crystal	symmetry	method	shear modulus [GPa]	Young's modulus [GPa]	measured
ZrTiO4	C2/c	DFT-r2SCAN	94	247	ZrTiO4 (alloy, Pbcn): Young's modulus 161 GPa (impulse excitation on ceramics of several porosities)
NiMnTi2O6	R3	r²SCAN+U	81	212	-
Mg2MnAl2V3O2(PO4)4(OH)F	P1	r²SCAN+U	34	85	-
CrFeAl10	P312	DFT-r2SCAN	69	165	-
MoRe2Si	Fm-3m	DFT-PBEsol	77	213	-
Co5GaB2	Immm	DFT-r2SCAN	99	256	-
HfCoSn	P-62m	DFT-r2SCAN	80	204	-
CaMg2P2	P-3m1	DFT-r2SCAN	46	110	-